## MoWS2Se2 (Pm, No. 6)
GFN1-xTB (tight binding) results
remark: without LO-TO splitting
highest optical phonon frequency at Γ: 426 1/cm

## ordered Ge0.75Si0.25 (P3m1, No. 156), applied [1-100]–[0001] shear of +5.4%
optB86b-vdW results
remark: without LO-TO splitting
highest optical phonon frequency at Γ: 386 1/cm

## ordered Sc0.6Ga0.4N (I4/mmm, No. 139), constrained to the Sc3In2N5 lattice
DFT (PBE) results
remark: without LO-TO splitting
highest optical phonon frequency at Γ: 570 1/cm

## GeSi2 (P-3m1, No. 164), [1-100] axis strained uniaxially by +2.4%
GFN1-xTB (tight binding) results
remark: without LO-TO splitting
highest optical phonon frequency at Γ: 426 1/cm

## marcasite-type ruthenium diantimonide
DFT (r2SCAN) results
remark: without LO-TO splitting
highest optical phonon frequency at Γ: 244 1/cm

## Cu5Pt3Ni2 (P2/m)
MACE-MPA-0 (machine-learned potential) results
remark: without LO-TO splitting
highest optical phonon frequency at Γ: 232 1/cm

## HfSi3O8 (Fmm2, No. 42)
DFT (PBEsol) results
remark: without LO-TO splitting
highest optical phonon frequency at Γ: 1179 1/cm

## Al2NP (P3m1, No. 156), biaxial ε∥ = -1%, (0001) plane
SevenNet-l3i5 (machine-learned potential) results
remark: without LO-TO splitting
highest optical phonon frequency at Γ: 611 1/cm

## Li2O (dilithium oxide) (Pn-3m, No. 224)
DFT (PBE) results
remark: doubtful; without LO-TO splitting
highest optical phonon frequency at Γ: 735 1/cm
expt.: Li2O (antifluorite, Fm-3m): highest zone-centre phonon 520 cm⁻¹ (powder, Raman spectroscopy)

## Ba3Fe2O5S (P4/mmm)
MACE-MPA-0 (machine-learned potential) results
remark: without LO-TO splitting
highest optical phonon frequency at Γ: 622 1/cm

## MoNbN2 (Pmm2, No. 25)
MACE-MPA-0 (machine-learned potential) results
remark: without LO-TO splitting
highest optical phonon frequency at Γ: 554 1/cm

## MoSSe (P6_3mc, No. 186), +2.4% biaxial strain in (0001), no Poisson relaxation
PBE+D3(BJ) results
remark: without LO-TO splitting
highest optical phonon frequency at Γ: 427 1/cm
expt.: MoSSe (P3m1): highest zone-centre phonon 442 cm⁻¹ (film, 1 layer, 10 K, Raman)

## MoW5N6 (P3m1, No. 156)
PET-OMAD-S (machine-learned potential) results
remark: without LO-TO splitting
highest optical phonon frequency at Γ: 777 1/cm

## GaSb (gallium(III) antimonide), biaxial ε∥ = +0.8%, (110) plane
PBE+D4 results
remark: doubtful: the pseudopotential, basis or grid may have caused an error; without LO-TO splitting
highest optical phonon frequency at Γ: 224 1/cm
expt.: unstrained GaSb (zinc blende, F-43m): highest zone-centre phonon 225.6 cm⁻¹ (Raman scattering)

## PdCo5 (R32, No. 155)
SevenNet-0 (machine-learned potential) results
remark: without LO-TO splitting
highest optical phonon frequency at Γ: 242 1/cm

## ordered AlSe0.5S0.5 (Pmn2_1, No. 31)
MACE-MPA-0 (machine-learned potential) results
remark: doubtful: it relaxed to a cell whose proportions differ from the given one's by over 8%; without LO-TO splitting
highest optical phonon frequency at Γ: 386 1/cm

## ordered Ta0.5Nb0.5Sb (Imm2, No. 44)
DFT (PBE) results
remark: without LO-TO splitting
highest optical phonon frequency at Γ: 228 1/cm

## C40 chromium disilicide, pressurized to 1.5 GPa
DFT (PBEsol) results
remark: without LO-TO splitting
highest optical phonon frequency at Γ: 489 1/cm
expt.: CrSi2 (P6222): highest zone-centre phonon 456 cm⁻¹ (the highest Raman-active mode, at 295 K, by Raman spectroscopy, on a single crystal)

## 3R-molybdenum(IV) selenide (R3m, No. 160), biaxial ε∥ = -3%, (0001) plane
PBE+D3(BJ) results
remark: without LO-TO splitting
highest optical phonon frequency at Γ: 353 1/cm
expt.: MoSe2 (bilayer, P63/mmc): highest zone-centre phonon 354 cm⁻¹ (few layers, 2 layers, 4 K, near-resonant Raman)

## NbTaVC3 (P3m1, No. 156)
MACE-MPA-0 (machine-learned potential) results
remark: without LO-TO splitting
highest optical phonon frequency at Γ: 638 1/cm

## HfSSe (P3m1)
DFT (LDA) results
remark: without LO-TO splitting
highest optical phonon frequency at Γ: 311 1/cm

## antiperovskite Cr3GaN (Pm-3m)
PET-OMat-S (machine-learned potential) results
remark: without LO-TO splitting
highest optical phonon frequency at Γ: 644 1/cm

## ordered Sc0.8In0.2N (R-3m, No. 166)
PET-OMAD-S (machine-learned potential) results
remark: without LO-TO splitting
highest optical phonon frequency at Γ: 640 1/cm

## ordered GaTe0.5Se0.5, two-dimensional (2D) nanosheet, uniaxially strained by +4.5% along a shortest lattice vector, transverse dimensions unchanged
PET-OMat-S+D3(BJ) (machine-learned potential) results
remark: without LO-TO splitting
highest optical phonon frequency at Γ: 279 1/cm

## ordered W0.5Mo0.5Se2 (P-6m2, No. 187), biaxial ε∥ = +1%, (0001) plane
rev-vdW-DF2 results
remark: without LO-TO splitting
highest optical phonon frequency at Γ: 340 1/cm

## ZnSe (zinc monoselenide), biaxial ε∥ = +3%, (111) plane
DFT (PBE) results
remark: without LO-TO splitting
highest optical phonon frequency at Γ: 191 1/cm
expt.: unstrained ZnSe (zinc blende, F-43m): highest zone-centre phonon 205 cm⁻¹ (powder, 300 K, Raman scattering)

## VZr2Sc (Pmm2, No. 25)
PET-OMat-S (machine-learned potential) results
remark: without LO-TO splitting
highest optical phonon frequency at Γ: 216 1/cm

## ZnSnO2 (P4mm, No. 99)
optB88-vdW results
remark: without LO-TO splitting
highest optical phonon frequency at Γ: 513 1/cm

## YAlO3 (yttrium monoaluminate) (R-3, No. 148)
DFT (LDA) results
remark: without LO-TO splitting
highest optical phonon frequency at Γ: 687 1/cm

## Sn2CGe (P-4m2), at 4 GPa
DFT (r2SCAN) results
remark: without LO-TO splitting
highest optical phonon frequency at Γ: 504 1/cm

## Al2GaInP4 (P3m1, No. 156), biaxial ε∥ = +1.5%, (0001) plane
DFT (PBEsol) results
remark: without LO-TO splitting
highest optical phonon frequency at Γ: 432 1/cm

## Ni2In2Bi (P3m1)
PET-OMat-S (machine-learned potential) results
remark: without LO-TO splitting
highest optical phonon frequency at Γ: 187 1/cm